First-principles data

We ran WC on the (0001) surface of GaAlO3 [R-3] (13.4 Å film) and found that its theoretical lowest direct band-gap energy E_dir is 3.510 eV. In the lab, GaAlO3 (alloy, R-3c) shows a band gap of 6.45 eV (film, XPS energy-loss onset).
When the point defect Cd_Cu in NiCuAl2 [P4/mmm, #123] (1/8 substitution) is calculated with PBE, the length of lattice vector a is 2.942 Å, the c is 6.015 Å, the average bond length at the dopant site (14 nearest neighbors) is 2.819 Å and the ΔV/V (per-atom volumes) is 2.674 %.
When the (001) surface of rutile MoO2 [P42/mnm] (6.3 Å film) is calculated with PBEsol (remark: doubtful), the highest spin magnetic moment among all atomic sites is 0.000 Bohr magnetons.
When the point defect C_N (next to 1 Nb and 5 Ti) in Ti3NbN4 [Cmmm, #65] (6.25% C doping) is calculated with PBEsol, the N(E) within ~0.4 eV of E_F is 0.411 states/eV per atom.
When a two-dimensional crystal of InGaS2 [R3m, #160] (number of layers: 1) is calculated with PBE+D3(BJ), the cleavage energy is 0.30 J/m^2.
When the point defect N_S in HfZrGe2S8 [P422, #89] (6.25% N doping) is calculated with optB88-vdW (remark: doubtful), the N(E) within ~0.4 eV of E_F is 0.165 states/eV per atom.
We ran PET-OMAD-S (machine-learned potential) on Pt6Si2Ge [P-6, #174] and found that its Voigt–Reuss–Hill shear modulus is 46.30 GPa, its aggregate Young's modulus Y (VRH) is 129.7 GPa, its maximum zone-centre vibrational frequency of the computational cell is 365.6 1/cm, its ν (Hill average) is 0.400, its polycrystalline longitudinal elastic wave velocity v_l is 4.119 km s⁻¹ and its v_t (polycrystal) is 1.679 km s⁻¹.
When the point defect V_Ga⁰ in cubic gallium antimonide (32-atom supercell) is calculated with PBEsol, the average nearest-neighbor outward relaxation at the defect site is -0.390 Å and the largest atomic shift in the host crystal is 0.390 Å.